Computed values

Crystal & Space group & System & Method & Remark & Result & experiment \\
\hline
Ba2YO3F & P4/nmm & - & PBEsol & - & formation energy per atom -3.26 eV per atom & - \\
zinc-blende ZnO & - & -1.2% strain applied along the [001] axis & PET-OMAD-S (machine-learned potential) & - & average volume per atom 11.8 Å^3/atom & unstrained ZnO (P63mc): volume 11.80 Å³/atom (diffraction) \\
AgAl4Si & I41/amd, No. 141 & - & PBEsol & - & formation energy per atom 0.03 eV per atom & - \\
Ti5Pd & Cmmm & +3% uniaxial strain along [100], other dimensions held & r²SCAN & - & average distance from each atom to its closest neighbor 2.754 Å; minimum first-shell distance around Pd 2.712 Å; longest center-to-vertex distance in the Pd coordination polyhedron 2.790 Å & - \\
YAu2Ge2 & I4/mmm, No. 139 & pressure: 9 GPa & HSEsol & - & average volume per atom 17.9 Å^3/atom & - \\
Y3AuAl3Si2 & P-62m, No. 189 & - & HSEsol & - & calculated energy band gap 0.00 eV & - \\
Ta2TiCo9 & P-3m1, No. 164 & - & PBEsol & - & B0 263 GPa & - \\
Cs3Rb5Te4 & Pm, No. 6 & - & HSE06 & doubtful: it includes the strain energy of another functional's geometry & ΔH_mix relative to Cs2Te (Pnma) and Rb2Te (Pnma) 10.89 meV/atom & - \\